Compound  Symmetry  Case  Method  Volume [Å³ per atom]  experimental value
TeZn  P6$_3$mc  -  r2SCAN+rVV10  28  TeZn (F-43m): volume 28.22 Å³/atom (diffraction)
Ag4Ta7(PF6)F42  P1  -  r2SCAN+D4  14  -
BiLa$_3$O$_6$  R$\bar{3}$  -  r2SCAN  18  -
Ca$_{15}$Cu$_{16}$O$_{32}$Sr  I4/mmm  -  r2SCAN+U  12  -
Cu$_3$S$_2$Se$_2$Ta  Cmm2  -  HSE06  23  -
GeTeZr  P4/nmm  -  rev-vdW-DF2  22  volume 21.42 Å³/atom (diffraction)
ScSnO  P4/nmm  -  PBEsol  17  -
GeO$_{18}$W$_6$  Amm2  -  r2SCAN  15  -
AgBi$_3$  R$\bar{3}$m  -  r2SCAN+rVV10  29  -
Fe$_4$Ir  I4/m  -  r2SCAN  12  -
MgAs2  I4122  -  r2SCAN+rVV10  24  -
AlGaN$_2$V$_4$  P$\bar{6}$m2  non-spin-polarized  r2SCAN  12  -
Hf7Re(P2O7)8  P1  -  r2SCAN  14  -
CuLaSi  P6$_3$/mmc  -  PBEsol  21  volume 21.41 Å³/atom (diffraction)
HfNi$_4$Sb$_4$Zr$_2$  P$\bar{4}$2m  -  r2SCAN  20  -
Mn4SbAs3  P-6m2  -  r2SCAN  18  -